First-principles data

NaCl-type ScSb / LDA / volume: 24 Å3/atom [expt.: volume = 24.87 Å³/atom (diffraction)]
cooperite (PtS), arsenic-for-sulfur substitution, biaxial ε∥ = -1% on (001), doping level 1/16 / SevenNet-l3i5 (machine-learned potential) / ΔE_sub: 0.7 eV
matlockite PbFCl / PBE / calculated energy band gap: 3.3 eV [expt.: band gap = 5.2 eV (single crystal, reflection spectroscopy)]
As4S3Se3 in Cm / LDA / me*: 0.16 m0
Nb2MoCN2 in P-6m2, Ru substituting for Mo, 1 in 4 / PBEsol / DOS near EF (about ±0.4 eV): 0.391 states/eV per atom
rock-salt CaTe in Fm-3m, (110) surface, 15.6 Å film / PBEsol / surface energy per unit area: 0.7 J/m²
Sb6SSe2Te6 in Cm / SevenNet-l3i5+D3(BJ) (machine-learned potential) (remark: without LO-TO splitting) / top zone-centre optical mode: 201 cm^-1
NbWS2Se2 in P-6m2, neutral Se-on-W antisite, 24-atom cell, from the pure elements / PBE+D3(BJ) / formation energy: 5.1 eV
NiSi (nickel silicide) in Pmmn, (100) slab, slab thickness = 5.9 Å / r2SCAN / DOS near EF (about ±0.2 eV): 0.340 states/eV per atom
δ-GaSe, two-dimensional crystal, layer number N = 1 / r²SCAN+D3(BJ) / ionisation energy: 6.1 eV [expt.: GaSe (phase not stated): ionisation energy = 5.4 eV]
La2ScAlO6 in R-3, Ti substituting for Sc, 1 in 4 / PBEsol / a: 5.528 angstrom / lattice constant c: 13.38 angstrom / average distance from the impurity site to the 6 nearest atoms: 2.009 angstrom / volume change per atom: -0.876 %
VO2 (vanadium oxide), slab model of the (100) surface, ≈9 Å thick, O → S substitution at the outermost O sites / PBE+U / magnetic moment: 0.4 μB per atom
SnGeSe2 in P2_1/m / rev-vdW-DF2 / calculated direct band gap: 0.769 eV
In2SeS in P-3m1 / HSE06 / calculated energy band gap: 1.4 eV
Cd3HgSe4 (cadmium mercury selenide) in R3m, neutral selenium vacancy (site 1 of 4), 32-atom simulation cell, with respect to the elemental phases / PET-OMat-S (machine-learned potential) / formation energy: 2.7 eV
SrLaI4 (strontium lanthanum iodide), slab model of the (001) surface, slab thickness of about 9 Å / PBE / E_vac − EF: 2.5 eV
ZrTiGe2 (zirconium titanium germanide) in Amm2, (010) slab, slab thickness = 7.7 Å / PBE / E_vac − EF: 3.7 eV
Ba2ZrSnO6 (barium zirconium tin oxide) in P4/mmm, indium-for-tin substitution, substitution level 1/4 / PBEsol (remark: doubtful) / net magnetic moment of the simulation cell (spin only): 0.435 μB / maximum spin magnetic moment on a single atom: 0.022 μB
alpha-SnS, (010) slab, slab thickness = 4.0 Å / HSE06@PBE / calculated energy band gap: 1.9 eV [expt.: bulk SnS (Pnma): band gap = 1.1 eV]
GeBiSbTe4 in Pm, two-dimensional crystal, 2-layer-thick film / r2SCAN (remark: doubtful: the gap is so narrow that the bands may be crossed or inverted) / calculated direct band gap: 0.062 eV [expt.: bulk GeBiSbTe4 (trigonal, R-3m): band gap = 0.2 eV]
Cs2RbI3 (cesium rubidium iodide) in I4/mmm, (110) slab, slab thickness = 11.3 Å / HSE06@PBE / calculated energy band gap: 4.8 eV
Mg2ZnO3 (magnesium zinc oxide) in P-6m2, copper-for-magnesium substitution (site 2 of 3), doped with 8.33% copper / r2SCAN / net magnetic moment of the simulation cell (spin only): 1 μB / maximum spin magnetic moment on a single atom: 0.662 μB
GaBP2 in P-4m2 / PBEsol (remark: doubtful: the cell and its end members may not have kept one structure) / formation energy referenced to the F-43m phases of GaP and BP: 217.9 meV per atom
Pb2STe in R-3m, neutral antisite tellurium on the lead sublattice, 28-atom simulation cell, with respect to the elemental phases / PBEsol / formation energy: 1.9 eV
AlB2-type TaB2 in P6/mmm, neutral O interstitial, 24-atom cell, Ta-rich / r2SCAN / formation energy: 2.4 eV
TiO2 (titanium oxide) in Pnma, (001) slab, slab thickness = 9.0 Å / PBE (remark: doubtful: it includes the strain energy of another functional's geometry) / surface energy per unit area: 0.6 J/m² [expt.: TiO2 (rutile, P42/mnm): mean surface energy = 2.2 J/m² (anhydrous surface)]
cubic AlSb, (110) slab, slab thickness = 4.4 Å / HSE06@PBE / conduction band minimum below the vacuum level: 3.4 eV [expt.: electron affinity = 3.65 eV (single crystal, (110) face, photoelectric threshold minus gap)]
Ga4Se3S in Cm / r²SCAN+D3(BJ) (remark: doubtful) / me*: 0.39 m0
GeBi2S2Te2 in R-3m, (10-11) slab, slab thickness = 3.5 Å / LDA / DOS near EF (about ±0.2 eV): 0.349 states/eV per atom
MoAl5 in P6322, (10-10) surface, 4.3 Å film / PET-OMat-S (machine-learned potential) / surface energy per unit area: 1.8 J/m²
WMo intermetallic in Cmmm, (010) slab, slab thickness = 9.0 Å / PBE / E_vac − EF: 4.8 eV
Nb2As3P in Cm, (010) slab, slab thickness = 5.0 Å / HSE06 / E_vac − EF: 4.4 eV